Benchmark for Hf3P2 (Pnma)

### Density
| source | value | notes |
|---|---|---|
| PBEsol | 11.35 g/cm³ | calculated |
| r2SCAN | 11.08 g/cm³ | calculated |
| measured | 11.1 g/cm³ | X-ray |

### Volume
| source | value | notes |
|---|---|---|
| PET-OMat-S (machine-learned potential) | 18.04 Å³/atom | calculated |
| PBEsol | 17.49 Å³/atom | calculated |
| r2SCAN | 17.9 Å³/atom | calculated |
| measured | 17.84 Å³/atom | 293 K, diffraction |